With r2SCAN, we obtain for NaMnTiS3 (sodium manganese titanium sulfide) [P-1] an atomic volume of 19.8 Å^3/atom.
Calculations on the Ba-Pt-Zn compound BaPt2Zn3 [C2/m] with r2SCAN yield an atomic volume of 20.5 Å^3/atom.
Calculations on the Y-Pd-In compound YPd4In8 [I4/mmm] with r2SCAN yield an atomic volume of 20.3 Å^3/atom.
Calculations on Nb4C3S [P63/mmc] with r2SCAN yield an atomic volume of 12.4 Å^3/atom.
Calculations on NiSn3(PO4)4 [Pm] with r²SCAN+U yield an atomic volume of 12.6 Å^3/atom.
Calculations on CeTh3N4 (cerium thorium nitride) [Cmmm] with r2SCAN yield an atomic volume of 17.1 Å^3/atom.
With r²SCAN+rVV10, we obtain for ordered KIn1.5Ga0.5Br3 [C2/m] an atomic volume of 34.3 Å^3/atom.
Calculations on CsPu(SO4)2 [P-1] with r2SCAN yield an atomic volume of 17.3 Å^3/atom.
Calculations on CsAgCo2Br6 [C2/c] with r²SCAN+U+rVV10 yield an atomic volume of 31.3 Å^3/atom.
Calculations on Ca13Sc6F43 (calcium scandium fluoride) [R3] with r2SCAN yield an atomic volume of 11.9 Å^3/atom.
With r²SCAN+U+rVV10, we obtain for K3Ag2VCl9 (potassium silver vanadium chloride) [P-3m1] an atomic volume of 25.4 Å^3/atom.
Calculations on MnP3O9 (manganese tris(metaphosphate)) [P212121] with r²SCAN+U yield an atomic volume of 11.8 Å^3/atom. In the lab, MnP3O9 (Pccn) shows a volume of 12.66 Å³/atom (diffraction).